First-principles data

r2SCAN+rVV10 predicts that K3MgCoBiO6 [No. 5] has a net magnetization of 0.25 μ_B/atom.

HSE06 predicts that Cr2SiMoC4 [No. 156] has a net magnetization of 0.72 μ_B/atom.

r²SCAN predicts that Au2CrO2 [No. 164] (with the lattice vectors of Ag2CrO2) has a net magnetization of 0.54 μ_B/atom.

HISS gives LaCo3Pd2 [Cmmm] (-1% uniaxial strain along [010]) a net magnetization of 0.96 μ_B/atom.

HSE06+D3(BJ) predicts that TiVMoSnS8 [P2/m] has a net magnetization of 0.25 μ_B/atom.

PBEsol+SOC gives VF4 [No. 14] a net magnetization of 0.20 μ_B/atom.

LDA predicts that NiSc2SiO6 [No. 148] has a net magnetization of 0.20 μ_B/atom.

HSE06 predicts that ZnCrF6 [R-3] (-2.4% uniaxial strain along [0001]) has a net magnetization of 0.25 μ_B/atom.

ωB97X gives CaVZnF6 [No. 149] a net magnetization of 0.33 μ_B/atom.

AM05 gives Ba2FeAgO6 [No. 225] (remark: not the ground state) a net magnetization of 0.35 μ_B/atom.

HSE06 gives MnCo2Al [No. 225] ((001) biaxial strain, ε = -0.8%) a net magnetization of 1.79 μ_B/atom. In the lab, unstrained MnCo2Al (Fm-3m) shows a saturation moment per atom of 1.018 μB.

GGA-PBEsol gives Ru2W3CN4 [P3m1] a net magnetization of 0.05 μ_B/atom.

GGA-PBEsol gives Mn2CoGe [No. 216] (+3% shear, axes [110] and [001]) (remark: doubtful) a net magnetization of 0.75 μ_B/atom. When unstrained Mn2CoGe (F-43m) is measured, the saturation moment per atom is 0.7475 μB (polycrystal, 5 K, SQUID).

PBEsol+SOC gives Ti2CuAl3 [No. 166] a net magnetization of 0.08 μ_B/atom.

GGA-PBEsol predicts that CuNiO2 [C2/m] (+1% biaxial strain in the (001) plane, other dimensions held) has a net magnetization of 0.25 μ_B/atom.

r2SCAN+rVV10 predicts that VMn2Al [Fm-3m] (remark: doubtful) has a net magnetization of 1.03 μ_B/atom. Measurements on it find a saturation moment per atom of 0.455 μB (L2_1).

r²SCAN gives TiCo2Pt [P4/mmm] (remark: doubtful) a net magnetization of 0.46 μ_B/atom.

TM gives ZrVAs2 [No. 186] (remark: not the ground state) a net magnetization of 0.45 μ_B/atom.

r2SCAN0 predicts that BaCo2F6 [No. 162] has a net magnetization of 0.67 μ_B/atom.

HSE06 predicts that Tl2MnSnS4 [No. 121] has a net magnetization of 0.00 μ_B/atom.

TASK gives CrAg3S4 [No. 215] a net magnetization of 0.13 μ_B/atom.

GGA-PBEsol predicts that ErInCu4 [F-43m] (on the lattice of ErAuCu4) has a net magnetization of 0.45 μ_B/atom.

rVV10+SOC predicts that FeB [No. 63] has a net magnetization of 0.72 μ_B/atom. As measured, FeB (Pnma) has a net moment of 0.55 μB/atom (from magnetic isotherms, on a polycrystal).

LDA predicts that BaSrLaRuO6 [R3] (remark: not the ground state) has a net magnetization of 0.30 μ_B/atom.

MS-PBEl predicts that MnCoNiMg [No. 216] has a net magnetization of 1.15 μ_B/atom.

HSE06 predicts that BaCe2Se3 [No. 164] has a net magnetization of 0.50 μ_B/atom.

LDA gives BaMnSnSb [No. 63] a net magnetization of 0.91 μ_B/atom.

LDA gives WVTe4 [No. 160] a net magnetization of 0.15 μ_B/atom.

HSE06 gives CrFeCoSn [No. 216] a net magnetization of 2.25 μ_B/atom.

AM05 gives AcCuTeO6 [No. 149] a net magnetization of 0.22 μ_B/atom.

PBEsol+SOC predicts that CoAl4 [R-3m] has a net magnetization of 0.11 μ_B/atom.

PBEsol+SOC predicts that FePt4 [I4/m] has a net magnetization of 0.76 μ_B/atom.